Task: estimate the GW (G₀W₀@PBE) result for tetragonal yttrium niobate [P-4m2].
Answer: theoretical energy gap 2.9 eV
As measured, YNbO4 (C2/c) has an optical gap of 4.1 eV (absorbance spectrum).

Task: estimate the LAK result for NbTe4 [P4/mcc].
Answer: V/N 32 Å³/atom
Measurements on NbTe4 (P4/mcc) find a volume of 27.67 Å³/atom (diffraction).